Computed values

Ba$_{2}$GdMoO$_{6}$ (C2/m) / r2SCAN+U / formation energy: -3.04 eV/atom
Ba2MgTi3O9 (P4/mmm) / r2SCAN+rVV10 / formation energy: -3.27 eV/atom
CuGeAsSe (R3m) / r2SCAN / formation energy: -0.20 eV/atom
half-Heusler lanthanum platinum bismuthide / r2SCAN+rVV10 / formation energy: -1.15 eV/atom
CaMgTl (Pnma) / r2SCAN+rVV10 / formation energy: -0.38 eV/atom
C$_{2}$H$_{6}$O$_{2}$Se (C2/c) / r2SCAN+rVV10 / formation energy: -0.25 eV/atom
Y$_{5}$Ga$_{3}$ (C2/c), NM calculation / r2SCAN / formation energy: -0.60 eV/atom
AgCd$_{8}$In$_{15}$Br$_{32}$ (Cm) / HSEsol / formation energy: -0.80 eV/atom
K2ZnGe2O6 (C2221) / r2SCAN / formation energy: -1.91 eV/atom
Ce3GaN (Pm-3m) / r2SCAN / formation energy: -0.95 eV/atom
Sr$_{11}$Sb$_{10}$ (Immm) / r2SCAN+rVV10 / formation energy: -1.20 eV/atom
Hf3Ga2Sb (Pbcm) / r2SCAN / formation energy: -0.62 eV/atom
Sn$_{5}$Se$_{6}$ (C2/m) / r2SCAN+rVV10 / formation energy: -0.42 eV/atom
PbS (Cmcm) / HSE06+D3 / formation energy: -0.58 eV/atom; vs experiment: PbS (Fm-3m): formation enthalpy -100.4 kJ/mol, or -0.5203 eV/atom (298 K)
In$_{8}$Mo(PF$_{6}$)$_{7}$F$_{6}$ (P-1) / r2SCAN / formation energy: -2.61 eV/atom
ErNiCu (Imma) / r2SCAN / formation energy: -0.32 eV/atom
pyrite-type PtSb2 (Pa-3) / r2SCANh / formation energy: -0.59 eV/atom; vs experiment: formation enthalpy -159.6 kJ/mol (powder, high-temperature direct synthesis calorimetry)
V$_{7}$Ge (Pm-3) / PBEsol / formation energy: -0.20 eV/atom
Tm$_{4}$N$_{3}$S (R-3m) / HSE06 / formation energy: -1.97 eV/atom
Mg4ZnSe5 (P21) / r2SCAN / formation energy: -1.34 eV/atom
rhodium diarsenide (P2$_{1}$/c) / r2SCAN+rVV10 / formation energy: -0.59 eV/atom
Sr2LaGaO5 (Fmmm) / r2SCAN / formation energy: -2.98 eV/atom
L12 zirconium trialuminide (Pm-3m) / r2SCAN / formation energy: -0.50 eV/atom; vs experiment: ZrAl3 (I4/mmm): formation enthalpy -196 kJ/mol (Knudsen effusion)
tantalum tetratelluride (P4/mcc) / PBEsol / formation energy: -0.27 eV/atom